Within DFT (r2SCAN), NaNbO3 in Pnma is found to have an atomic volume of 11.7 A^3/atom. Measurements on NaNbO3 (Pbcm) find a volume of 11.88 Å³/atom (diffraction).